Calculations on BiSbSeTe2 (R3m) (+0.75% biaxial strain in the (0001) plane) with PBE+D3(BJ) yield a V/N of 30.9 Å³ per atom.
With DFT (PBEsol), we obtain for In3O4Cl (P4/mmm) a V/N of 15.4 Å³ per atom.
With DFT (PBEsol), we obtain for orthorhombic MgGeN2 (under biaxial strain of +1.5% in the (001) plane) a V/N of 12.0 Å³ per atom.
Calculations on SnGeO4 (Cmmm) (+0.8% uniaxial strain parallel to [100]) with rigid-ion Morse (force field) yield a V/N of 10.7 Å³ per atom.
Calculations on CdSnO3 (Pnma) with MACE-MPA-0 (machine-learned potential) yield a V/N of 12.5 Å³ per atom.
Calculations on LiAsF6 (R-3) (-3% uniaxial strain parallel to [11-20]) with DFT (LDA) yield a V/N of 10.2 Å³ per atom.
Experiment gives unstrained RuO2 (P42/mnm) a volume of 10.46 Å³/atom (diffraction). Calculations on RuO2 (P42/mnm) (-0.5% uniaxial strain along [001]) with GFN1-xTB (tight binding) yield a V/N of 10.5 Å³ per atom.
In the lab, ThSi2 (P6/mmm) shows a volume of 20.38 Å³/atom (diffraction). With DFT (LDA), we obtain for ThSi2 (P6/mmm) a V/N of 19.7 Å³ per atom.
Measurements on Pd (Fm-3m) find a volume of 14.75 Å³/atom (diffraction). With DFT (PBEsol), we obtain for Pd (Fm-3m) a V/N of 14.6 Å³ per atom.
Calculations on Sr2TiSnO6 (Fm-3m) (-0.8% uniaxial strain parallel to [110]) with DFT (PBE) yield a V/N of 13.0 Å³ per atom.
Calculations on CdZn3O4 (Cm) (at 4 GPa) with MACE-MPA-0 (machine-learned potential) yield a V/N of 13.0 Å³ per atom.
Calculations on SnGeSi6 (P-42m) (P = 2 GPa) with DFT (LDA) yield a V/N of 21.0 Å³ per atom.
Calculations on ZrTiN2 (P4/mmm) with DFT (PBE) yield a V/N of 11.0 Å³ per atom.
Experiment gives Co (Fm-3m) a volume of 11.13 Å³/atom (291 K, diffraction). With DFT (PBEsol), we obtain for fcc Co a V/N of 10.4 Å³ per atom.
When MnO (Fm-3m) is measured, the volume is 10.97 Å³/atom (diffraction). Calculations on MnO (P42/mmc) with DFT (LDA) (remark: not the ground state) yield a V/N of 10.1 Å³ per atom.
As measured, unstrained MgTiO3 (R-3) has a volume of 10.25 Å³/atom (diffraction). With DFT (PBE), we obtain for MgTiO3 (C2/m) (under biaxial strain of +3% in the (001) plane) a V/N of 11.8 Å³ per atom.
Calculations on WMoPt3Al7 (P312) with MACE-MPA-0 (machine-learned potential) yield a V/N of 15.1 Å³ per atom.
With DFT (PBE), we obtain for PbClBr (P4/nmm) a V/N of 31.7 Å³ per atom.
With DFT (PBE), we obtain for TiVRe (Imma) a V/N of 15.6 Å³ per atom.
With revPBE, we obtain for Ni3AgCu2In2 (Pmm2) a V/N of 14.7 Å³ per atom.
Calculations on InAlP2 (P-4m2) (under biaxial strain of -0.8% in the (001) plane) with GFN1-xTB (tight binding) yield a V/N of 23.6 Å³ per atom.
Experiment gives AuZn (Pm-3m) a volume of 15.58 Å³/atom (diffraction). With revPBE, we obtain for B2 AuZn (Pm-3m) a V/N of 16.4 Å³ per atom.
In experiments on VO2 (P21/c), the volume is 9.84 Å³/atom (diffraction). With DFT (PBE), we obtain for VO2 (Pnma) a V/N of 16.1 Å³ per atom.
With PET-OMat-S (machine-learned potential), we obtain for Ge3Si5 (Cm) (+1.5% biaxial strain in the (100) plane) a V/N of 23.0 Å³ per atom.